At the evGW@r2SCAN level, ZnBi₂SnO₆ (zinc bismuth tin oxide) [R3] shows a calculated electronic band gap of 4.55 eV. According to CAM-B3LYP, MgTl₂SiSe₄ [I4̄2m] ((001)-plane biaxial strain: +1%) has a calculated electronic band gap of 3.52 eV. According to HSE06, PtNiSi (platinum nickel silicide) [P4/nmm] has a calculated electronic band gap of 0.00 eV. Measurements on PtNiSi (P-62m) find a band gap of 0 eV (metallic, no gap). According to PBEsol, Ta₅Cr intermetallic [C2/m] (uniaxial strain ε = +2% along [001]) has a calculated electronic band gap of 0.00 eV.